Q: What does r2SCAN+rVV10 give for monoclinic C13H14N4OS (space group P21)?
A: The volume is 9.3 Å³/atom.

Task: estimate the r2SCAN+rVV10 result for C12H26Cl2N6O12Pd (space group P-1).
Answer: volume 8.6 Å³/atom

Task: estimate the r2SCAN+U result for orthorhombic PbCu3TeO7 (space group Pnma).
Answer: volume 12.3 Å³/atom
Experimentally, PbCu3TeO7 (Pnma) has a volume of 12.23 Å³/atom (diffraction).

Q: What does r2SCAN give for tetragonal ZrCoNi2 (space group P4/mmm)?
A: The volume is 12.8 Å³/atom.

Q: What does r2SCAN give for orthorhombic Zr2CuP (space group Amm2)?
A: The volume is 17.1 Å³/atom.

Task: estimate the r2SCAN+rVV10 result for YOBr (space group P4/nmm).
Answer: volume 20.1 Å³/atom

Q: What does r2SCAN+U+rVV10 give for triclinic CsMnGe2Br8 (space group P-1)?
A: The volume is 33.0 Å³/atom.

Task: estimate the r2SCAN+rVV10 result for monoclinic C9H16N2O6 (space group Cc).
Answer: volume 8.1 Å³/atom